Simulation summary

When CsTaF6 in Fm-3m is calculated with PBEsol+D3(BJ)-ATM, the average volume per atom is 28.5 Å³ per atom.

When Al<sub>6</sub>Si<sub>5</sub> in R-3c (ε<sub>biax</sub> = -1.6% in the (0001) plane) is calculated with WC, the average volume per atom is 18.7 Å³ per atom.

We ran r²SCAN+rVV10 on SnGe in C2/m (at 2 GPa) and found that its average volume per atom is 27.4 Å³ per atom.

We ran hybrid DFT (HSE06) on CHf<sub>3</sub>N<sub>3</sub>Ti in Amm2 and found that its average volume per atom is 11.3 Å³ per atom.

When rutile GeO<sub>2</sub> (-1% uniaxial deformation along [110]) is calculated with DFT (r2SCAN), the average volume per atom is 9.2 Å³ per atom. As measured, unstrained GeO2 (P42/mnm) has a volume of 9.26 Å³/atom (diffraction).

When RaSe<sub>3</sub>Sr<sub>2</sub> in P-3m1 (ε<sub>biax</sub> = +2% in the (11-20) plane) is calculated with DFT (PBEsol), the average volume per atom is 33.3 Å³ per atom.

We ran DFT (r2SCAN) on MgO<sub>3</sub>Ti perovskite in Pnma and found that its average volume per atom is 9.8 Å³ per atom. Experimentally, MgO3Ti (R-3) has a volume of 10.25 Å³/atom (diffraction).

When Si2CGe in I-42d (-2.25% biaxial strain in the (001) plane) is calculated with DFT (PBEsol), the average volume per atom is 14.4 Å³ per atom.

When PPbSr in P4/nmm is calculated with PET-MAD-S 1.6 (machine-learned potential), the average volume per atom is 30.2 Å³ per atom.

When Ag2Au3Zn in P4/mmm is calculated with HISS+SOC, the average volume per atom is 16.8 Å³ per atom.

We ran DFT (r2SCAN) on LiORb<sub>5</sub>STe in P4mm and found that its average volume per atom is 39.2 Å³ per atom.

We ran r²SCAN+D3(BJ)-ATM on AlGaP<sub>2</sub>Se<sub>2</sub>Te<sub>6</sub> in P1 and found that its average volume per atom is 31.0 Å³ per atom.

We ran DFT (PBEsol) on LiScSe<sub>4</sub>Zn<sub>2</sub> in I-42m (pressurized to 1.5 GPa) and found that its average volume per atom is 23.1 Å³ per atom.

We ran DFT (r2SCAN) on OSbTa in P2<sub>1</sub>/c and found that its average volume per atom is 17.8 Å³ per atom.

When O<sub>4</sub>PdTe in C2/c is calculated with PET-OMAD-S (machine-learned potential), the average volume per atom is 16.5 Å³ per atom.

When Ca2AgGa in P4/mmm is calculated with DFT (r2SCAN), the average volume per atom is 24.6 Å³ per atom.

We ran DFT (PBEsol) on CdFe<sub>2</sub>Ti<sub>8</sub>Zn in I4/mmm and found that its average volume per atom is 15.2 Å³ per atom.

We ran rSCAN on fcc Cu and found that its average volume per atom is 11.6 Å³ per atom. Measurements on it find a volume of 11.81 Å³/atom (diffraction).

When Al<sub>2</sub>AsBi<sub>3</sub>GaIn in Pm (pressurized to 1 GPa) is calculated with hybrid DFT (HSE06), the average volume per atom is 30.4 Å³ per atom.

We ran PET-OMAD-S+D3(BJ) (machine-learned potential) on O<sub>9</sub>Sr<sub>3</sub>Ti<sub>2</sub>Zr in P-3m1 and found that its average volume per atom is 12.3 Å³ per atom.

We ran DFT (r2SCAN) on Ba<sub>3</sub>MoO<sub>6</sub> in C2/m (ε<sub>biax</sub> = -0.75% in the (001) plane) and found that its average volume per atom is 16.8 Å³ per atom.

We ran HSE12+SOC on MoN<sub>2</sub>Ti<sub>3</sub> in Imma and found that its average volume per atom is 11.9 Å³ per atom.

When MgS<sub>6</sub>Ta<sub>2</sub> in C2/m is calculated with DFT (r2SCAN), the average volume per atom is 25.9 Å³ per atom.

When Rh2Cu3 in R-3m is calculated with DFT (r2SCAN), the average volume per atom is 13.4 Å³ per atom.